{"compound": "RhTi3S6", "space_group": "R-3", "method": "r2SCAN meta-GGA", "shear modulus [GPa]": 59, "Young's modulus [GPa]": 145}
{"compound": "ABW-type AlRbSiO4", "method": "r²SCAN+rVV10", "net magnetic moment [μB per atom]": 0.0}
{"compound": "monoclinic BiSe2", "space_group": "C2/m", "method": "Boltzmann equation in r²SCAN+D4", "share of the lattice thermal conductivity that is tunnelling between modes at 300 K by the Boltzmann equation in r2SCAN [%]": 10.97, "mean lattice thermal conductivity at 300 K by the Boltzmann equation in r2SCAN [W/(m K)]": 1.22, "mean width of the phonons, as a share of their frequency, in r2SCAN with dispersion forces at 300 K [%]": 3.9, "lattice thermal conductivity in r2SCAN with dispersion forces at 300 K in the worst direction [W/(m K)]": 0.482, "ratio of the best direction's lattice thermal conductivity to the worst's at 300 K by the Boltzmann equation in r2SCAN": 4.27}
{"compound": "orthorhombic MnBiS2Cl", "space_group": "Pnma", "method": "r2SCAN meta-GGA", "density [g/cm³]": 5.34, "energy above competing phases [meV/atom]": -19, "cohesive energy [eV/atom]": 3.49}
{"compound": "hexagonal InHf2N", "space_group": "P6_3/mmc", "method": "Boltzmann equation in the hybrid HSE06", "share of the lattice thermal conductivity that is tunnelling between modes at 300 K by the Boltzmann equation in HSE06 [%]": 0.36, "mean width of the phonons, as a share of their frequency, at 300 K by the Boltzmann equation in HSE06 [%]": 0.57}
{"compound": "cubic Ca3LiTe4", "space_group": "Pm-3m", "method": "r²SCAN+rVV10", "largest atomic moment [μB]": 0.17, "magnetisation [T]": 0.04, "size of the spin polarisation at Fermi level [%]": 52, "lead of parallel spins over the best other order [meV per magnetic atom]": 4}
{"compound": "orthorhombic ZnCu2GeSe2S2", "space_group": "Pmn2_1", "method": "r²SCANh", "calculated band gap [eV]": 1.4, "experimental value": "ZnCu2GeSe2S2 (alloy, I-4): band gap 1.69 eV (film, external quantum efficiency edge)"}
{"compound": "rhombohedral LuLiS2", "space_group": "R-3m", "method": "HSE06 hybrid DFT", "calculated least direct gap [eV]": 4.26}
{"compound": "monoclinic Ti3Bi3LaO12", "space_group": "Pc", "method": "HSE06 hybrid DFT", "calculated least direct gap [eV]": 3.97, "calculated band gap with spin-orbit coupling [eV]": 3.71}
{"compound": "monoclinic In5TlS6", "space_group": "P2_1/m", "method": "r2SCAN meta-GGA", "calculated least direct gap [eV]": 1.44}
{"compound": "orthorhombic Sc2SeS2", "space_group": "Fddd", "system": "element: S", "method": "the Bethe-Salpeter equation for an X-ray absorption spectrum (on r²SCAN's bands)", "cross-section at the first peak of the S K edge by the Bethe-Salpeter equation [Mb]": 0.18}
{"compound": "(101) monoclinic Pb4KS5 surface", "space_group": "C2/m", "method": "r²SCAN+rVV10", "work function [eV]": 4.6}
{"compound": "Cs2Sb4S7", "space_group": "C2/c", "method": "strained cells' levels (r²SCAN, without spin-orbit coupling)", "electrons' deformation potential [eV]": 3.1}
{"compound": "α-V2Zn3O8", "system": "temperature: 300, mass of: Zn, mass: 24.3", "method": "Boltzmann equation in r²SCAN, with Zn's mass set to 24.3", "share of the lattice thermal conductivity that is tunnelling between modes at 300 K by the Boltzmann equation in r2SCAN, with one element's mass changed [%]": 16.63, "share of the heat-carrying phonons' scattering that is by four-phonon collisions at 300 K by the Boltzmann equation in r2SCAN, with one element's mass changed [%]": 7.5, "free path beyond which half of the heat is carried at 300 K by the Boltzmann equation in r2SCAN, with one element's mass changed [nm]": 25.2, "lattice thermal conductivity along a at 300 K by the Boltzmann equation in r2SCAN, with one element's mass changed [W/(m K)]": 3.93, "lattice thermal conductivity along b at 300 K by the Boltzmann equation in r2SCAN, with one element's mass changed [W/(m K)]": 3.96, "lattice thermal conductivity along c at 300 K by the Boltzmann equation in r2SCAN, with one element's mass changed [W/(m K)]": 5.40}
{"compound": "tetragonal Pt6TbCa", "space_group": "P4/mmm", "method": "r2SCAN meta-GGA", "bulk modulus [GPa]": 173}
{"compound": "monoclinic Lu2PbTe4", "space_group": "P2/m", "system": "temperature: 600, carriers: electrons, doping: 19", "method": "r2SCAN meta-GGA", "ratio of the best axis's peak power factor with electrons at 600 K by AMSET to the worst axis's at that doping": 2.1, "peak figure of merit with electrons at 600 K for an assumed lattice": 0.61, "electrons' deformation potential [eV]": 1.9, "electronic permittivity, as AMSET was given it": 9.6}